Calculated properties

At the WC level, Ti2AlN (P6_3/mmc) (-1.2% biaxial strain in the (0001) plane) shows an electronic DOS in a window of about ±0.2 eV centered on the Fermi energy of 0.453 states/eV per atom, a total energy per atom referenced to zero strain of 4.161 meV/atom and a mean in-plane stress (negative in compression) of -4.263 GPa. At the PBE+D3 level, Si2As2O (Cmc2_1) shows a me* of 0.38 m0. According to PET-OMat-S+D3(BJ) (machine-learned potential), ordered ZnS0.5Te0.5 (P3m1) (at 0.5 GPa) has a mean phonon thermal conductivity κph at a temperature of 300 K of 7.284 W/(m·K), a κph(300 K) perpendicular to the c axis of 7.814 W/(m·K), a lattice thermal conductivity in the c direction at 300 K of 6.223 W/(m·K) and an average κL at 300 K (isotopically pure) of 7.517 W/(m·K). At the LDA level, full-Heusler TiNi2Sn shows an electronic DOS in a window of about ±0.2 eV centered on the Fermi energy of 0.625 states/eV per atom and a mean Fermi velocity ⟨vF⟩ of 3.203 10⁵ m/s. At the rSCAN level, ordered Si0.5Ge0.5 (P-3m1) (+3.6% uniaxial strain along [0001]) shows a total energy per atom referenced to zero strain of 16.03 meV/atom and a uniaxial stress (tension positive) of 6.508 GPa. At the GGA-PBEsol level, zinc-blende GaAs (F-43m) (+1.5% shear strain between [110] and [001]) shows a mean nearest-neighbor separation of 2.456 Å, a minimum first-shell coordination distance d_min of As of 2.456 Å and a longest As–neighbour distance in the first coordination sphere of 2.472 Å. According to GGA-PBEsol, 2H-zinc sulphide (started as wurtzite) has a calculated density of 4.203 g/cm3, a mean nearest-neighbor separation of 2.320 Å, an a of 3.783 Å, a c-axis lattice parameter of 6.211 Å and a d_min(Zn–any atom) of 2.320 Å. Measurements on it find a density of 4.09 g/cm³ (wurtzite 2H, X-ray density) and a = 3.823 Å (298 K, powder X-ray diffraction). At the PET-MAD-S 1.6 (machine-learned potential) level, cubic lithium sulphide (-1.5% biaxial strain in the (110) plane) shows a frequency of the lowest Γ-point optical mode (negative values denote imaginary frequencies) of 335.4 cm⁻¹. At the PET-OMAD-S (machine-learned potential) level, NaMg5 (P-62m) shows a volume of 24 Å³ per atom. According to GGA-PBEsol, Al4SbAs3 (P-43m) has a volume of 24 Å³ per atom. At the GGA-PBEsol level, sodium indate (NaInO2) (R-3m) (+3.6% biaxial strain in the (0001) plane) shows an a of 3.355 Å, a c-axis lattice parameter of 16.02 Å, a calculated density of 5.415 g/cm3, a mean nearest-neighbor separation of 2.299 Å, a minimum first-shell coordination distance d_min of O of 2.238 Å and a longest O–neighbour distance in the first coordination sphere of 2.481 Å. Experimentally, unstrained NaInO2 (rhombohedral delafossite, R-3m) has a = 3.235 Å (hexagonal setting). At the LDA level, wurtzite zinc telluride (at 3 GPa) shows a me* of 0.18 m0. As measured, ZnTe (phase not stated) at ambient pressure has an electron mass of 0.122 m_e (3.5 K, cyclotron resonance). According to LDA, B2 MgLa has a volume of 29 Å³ per atom. Measurements on MgLa (Pm-3m) find a volume of 31.29 Å³/atom (diffraction). According to vdW-DF-cx, zirconium dioxide (ZrO2) (I4_1/amd) (on the lattice of TiO2) has a calculated smallest direct gap of 3.900 eV. As measured, unstrained ZrO2 (monoclinic, P21/c) has a smallest direct gap of 5.3 eV (electron energy loss spectroscopy). According to MACE-MPA-0 (machine-learned potential), TaAl (P4/mmm) has a volume of 17 Å³ per atom. According to GGA-PBEsol, NaAlSi (P4/nmm) (at 4 GPa) has a bulk modulus B of 60 GPa. According to rev-vdW-DF2, LiZnP (F-43m) (-1.5% uniaxial strain along [001], other dimensions held) has a calculated smallest direct gap of 1.430 eV. At the B3LYP level, galena (lead(II) sulfide) (Fm-3m) shows a calculated smallest direct gap of 1.471 eV. In experiments on it, the smallest direct gap is 0.41 eV (rocksalt, 300 K). According to rev-vdW-DF2, 2H-MoSSe has an a of 3.234 Å, a c-axis lattice parameter of 12.64 Å, a calculated density of 6.004 g/cm3, a mean nearest-neighbor separation of 2.455 Å, a minimum first-shell coordination distance d_min of Se of 2.535 Å and a longest Se–neighbour distance in the first coordination sphere of 2.535 Å. According to rSCAN, MoSi3C4 (P3m1) has a volume of 11 Å³ per atom. At the r²SCAN level, NaCl-type lithium iodide shows a volume of 27 Å³ per atom. Experiment gives LiI (Fm-3m) a volume of 27.00 Å³/atom (diffraction). At the r²SCAN level, Pt (Fm-3m) shows a bulk modulus B of 273 GPa. As measured, it has a bulk modulus of 278.3 GPa (298 K, isothermal). At the GFN1-xTB (tight binding) level, diamond-cubic germanium (Fd-3m) (+0.75% biaxial strain in the (001) plane) shows an electronic DOS in a window of about ±0.2 eV centered on the Fermi energy of 0.023 states/eV per atom, a total energy per atom referenced to zero strain of 0.878 meV/atom and a mean in-plane stress (negative in compression) of 0.760 GPa. According to GGA-PBEsol, CaPb3 (Pm-3m) has a calculated density of 9.534 g/cm3, a mean nearest-neighbor separation of 3.441 Å, an a of 4.866 Å, a mean nearest-neighbour (NN) distance of calcium for a coordination number of 12 of 3.441 Å and a mean nearest-neighbour (NN) distance of lead for a coordination number of 12 of 3.441 Å. Experimentally, CaPb3 (Pm-3m) has a = 4.901 Å (ordered Cu3Au type). At the r²SCAN level, cesium peroxide (CsO) (Immm) (+2.4% biaxial strain in the (001) plane) shows a total energy per atom referenced to zero strain of 4.073 meV/atom and a mean in-plane stress (negative in compression) of 1.140 GPa. At the LAK level, B2 CoGa (Pm-3m) (on the lattice of CoAl) shows an electronic DOS in a window of about ±0.2 eV centered on the Fermi energy of 0.478 states/eV per atom, a mean Fermi velocity ⟨vF⟩ of 5.281 10⁵ m/s, a spin polarisation of the electronic states near the Fermi level of 25.08 % and a largest atomic spin magnetic moment of 0.632 μ_B. At the SevenNet-0 (machine-learned potential) level, zinc-blende GaN (F-43m) shows an empirically predicted hardness HV of 12.84 GPa, a longitudinal acoustic velocity (polycrystalline average) of 7.081 km/s, a polycrystalline transverse sound velocity of 3.790 km/s and an elastic Debye temperature θD of 554.5 K. As measured, it has a Knoop hardness of 1830 kgf/mm² (zincblende). As measured, GaN (P63mc) has a longitudinal speed of sound of 7.799 km/s (single crystal, average of measured single-crystal elastic constants), a transverse speed of sound of 4.444 km/s (single crystal, average of measured single-crystal elastic constants) and a Debye temperature of 592 K (calorimetric, T→0 limit from published cryogenic heat capacities). According to r²SCAN, ScAg2 (I4/mmm) has an electrical resistivity at 300 K of 9 uOhm cm. At the PET-OMAD-S (machine-learned potential) level, ordered Na0.5Li0.5NbO3 (R3) shows a volume of 12 Å³ per atom. At the HSE06@PBE level, cubic perovskite CsHgF3 (at 10 GPa) shows a calculated electronic band gap of 2.5 eV. According to GGA-PBE, AlBN2 (P3m1) has a me* of 0.50 m0. According to GGA-PBE, rock-salt scandium monoselenide (Fm-3m) has an electronic DOS in a window of about ±0.4 eV centered on the Fermi energy of 0.630 states/eV per atom.